WNbP2Cl2 [#187]
functional: rev-vdW-DF2
calculated band gap E_g: 0.00 eV

CuGaI4 [#10], pressure: 1.5 GPa
functional: r2SCAN+D3(BJ)
calculated band gap E_g: 0.00 eV

orthorhombic BaTiO3
functional: DFT-PBE
calculated band gap E_g: 2.14 eV
lab value: BaTiO3 (P4mm): band gap = 3.25 eV

L12 NbCo3
functional: DFT (LDA)
calculated band gap E_g: 0.00 eV

Cs2AgInCl6 [Fm-3m], on the lattice of Cs2AgInBr6
functional: DFT-HSE06
calculated band gap E_g: 2.78 eV

CaCdBr4 [C2/m]
functional: HSEsol
calculated band gap E_g: 4.14 eV

InGaN2 [#156], pressure: 6 GPa
functional: GLLB-SC
calculated band gap E_g: 1.23 eV
lab value: In0.5Ga0.5N (alloy, wurtzite, P63mc): band gap = 1.75 eV (film, 295 K, optical absorption)

MoS2, 2D slab
functional: HSE06@PBE
calculated band gap E_g: 2.39 eV

Ga2ScAlO6 [#123]
functional: DFT-PBEsol
calculated band gap E_g: 0.00 eV

CsPbF3 [Pm-3m], on the lattice of CsCaF3
functional: HSE06@PBE
calculated band gap E_g: 2.27 eV

LiMg [#187], using the LiCd cell parameters
functional: DFT-PBE
calculated band gap E_g: 0.00 eV

ZrIrSi2 [#31]
functional: revPBE
calculated band gap E_g: 0.00 eV